According to transition-state theory on rev-vdW-DF2//r2SCAN+rVV10, the reaction [C4H9O3P]H* + Hf(NEtMe)4 → [C4H9O3P]Hf(NEtMe)3* + HNEtMe (Hf(NEtMe)4 = tetrakis(ethylmethylamido)hafnium) at a full inhibitor layer of butylphosphonic acid (bound by BuPO3H2 + OH* → PC4H10O3* + H2O; 3.4 per nm²) on amorphous SiO$_2$ surface with an OH density of 4.1 nm⁻² (at a gas pressure of 10 Pa, in a 1.45 nm² simulation cell) (remark: not checked against measurements; from a constrained structure, not a true saddle; one patch of a glass that a learned potential made; the slab has a lower form; the top may be a constrained point on the way into the layer; with estimated vibrations) has an Arrhenius parameter E$_a$ for the rate constant from the adsorbed state at 250 °C of 1.00 eV, a base-10 logarithm of the unimolecular rate constant from the adsorbed state in s⁻¹ at 250 °C of -0.5 and a log10 of the reactive sticking coefficient at 250 °C of -13.4.

At the PBEsol on r2SCAN+rVV10 geometries level, an isolated slab with 8 metal-atom layers built from bulk ferroelectric Pca21 HfO$_2$ in the (101) orientation (polar c axis, -3% in-plane biaxial strain, unpassivated, face labels refer to the polarization before relaxation) (remark: not checked against measurements; the film left that phase as it relaxed, and what it became depends on the search) shows a (E$_{slab}$ − N·E$_{bulk}$)/(2A), with E$_{bulk}$ at the same strain as the slab of 1.787 J/m², an energy with respect to strain-free monoclinic bulk (P21/c) of 617.8 meV per cation and an electron potential energy in vacuum outside the positive polar surface minus that outside the negative one of 0.00 eV.

According to scalar-relativistic Hartree-Fock, an isolated neutral Sc–Hf atom pair (lowest state found, impact parameter b = 0, vs. E$_{cm}$) (remark: not checked against measurements; lacks spin-orbit coupling, which matters here) has a minimum approach distance at an energy of 3 eV of 2.038 angstrom, a minimum approach distance at an energy of 10 eV of 1.667 angstrom, a minimum approach distance at an energy of 30 eV of 1.380 angstrom and a minimum approach distance at an energy of 100 eV of 1.083 angstrom.

According to r2SCAN+rVV10, one W adatom on free-standing graphene with an isolated C vacancy at a biaxial tensile strain of 4% (at its landing site) has a q$_{Bader}$(W) of 1.37 e, a site-projected moment of W (Hirshfeld scheme) of 1.47 μB, a total magnetic moment of 2 μB and a shortest W–C distance d$_{min}$ of 1.94 angstrom.

At the r2SCAN meta-GGA level, S on Mo's site at the coherent twin boundary on (112) in Mo (space group Im-3m) shows a net atomic charge of S from Bader analysis, site nearest the fault plane of -1.06 e, a distance between sulfur and its closest atom, for S on the site nearest the fault plane of 2.568 angstrom, a Bader charge of S far from the fault of -1.05 e, a distance between S and its closest neighboring atom, far from the fault of 2.573 angstrom and a relaxation volume far from the fault of -3.1 Å^3.

According to harmonic transition-state theory on rev-vdW-DF2, the surface reaction CH$_2$CHOH_ads → CH$_2$COH_ads + H_ads on single-crystal Ni(111) (remark: this method missed its lab check on barriers) has a log10 of the forward rate coefficient in s⁻¹ at 200 °C of 8.8, a log10 of the forward rate coefficient in s⁻¹ at 300 °C of 9.5, a log10 of the forward rate coefficient in s⁻¹ at 400 °C of 10.0, a log10 of the reverse reaction rate per site in s⁻¹ at unit coverages and 300 °C of 7.8 and a log10 γ at 300 °C, γ = reaction probability per gas-surface collision of 0.0.

According to transition-state theory on optB88-vdW//r2SCAN+rVV10, the reaction EtOH → C2H5O* + H* (by C-H scission; EtOH = ethanol) on bare Cu(111) (0.88 nm² cell, gas at 10 Pa) (remark: r2SCAN+rVV10 missed its lab check on sticking probabilities; with estimated vibrations) has a base-10 logarithm of the unimolecular rate constant from the adsorbed state in s⁻¹ at 250 °C of 0.7.

At the scalar-relativistic Hartree-Fock level, an isolated neutral In–Os atom pair (lowest electronic state found, relative to the separated-atom limit) (remark: not checked against measurements; lacks spin-orbit coupling, which matters here) shows a two-body interaction energy at 1.8 Å separation of 11.13 eV, a two-body interaction energy at 2 Å separation of 4.723 eV, a two-body interaction energy at 2.2 Å separation of 1.484 eV and a two-body interaction energy at 2.4 Å separation of 0.104 eV.

According to r2SCAN meta-GGA, ZrGa2 (space group Cmmm) (axes a < c < b) has a lattice parameter a of 3.985 angstrom, a unit cell dimension b of 12.917 angstrom and a cell length c of 4.128 angstrom. Experiment gives it a = 3.994, b = 12.894, c = 4.123 Å (diffraction, on the paper's own axes).

According to RPBE, Cu impurity at the (10-11) symmetric tilt boundary with [1-210] tilt axis in hexagonal close-packed Ru (one solute per 0.66 nm² of boundary area) (remark: only its sign in r2SCAN was checked against measurements) has a change in Griffith work of interfacial separation per solute atom (Rice-Wang, negative if embrittling), solute at the energetically preferred site on either fracture surface of -0.64 eV.

According to HSE06-D3//r2SCAN+rVV10, ZnMe2 adsorbed on hydroxylated bixbyite In2O3(111), with 3.4 bridging OH per nm² (adsorbed as the whole molecule, 0.56 per square nanometre) (remark: not checked against measurements; at best metastable, as a reacted form is lower in r2SCAN+rVV10) has an E$_{slab}$+ads − E$_{slab}$ − E$_{ads}$,free of -1.06 eV.

At the RPA@PBEsol//r2SCAN+rVV10 level, adsorbed HfCl$_4$ on β-Si$_3$N$_4$(10-10) with surface densities of 4.5 nm⁻² NH$_2$ and 4.5 nm⁻² NH (adsorbed as the whole molecule, 0.76 per square nanometre) (remark: not checked against measurements) shows an E$_{slab}$+ads − E$_{slab}$ − E$_{ads}$,free of -1.99 eV.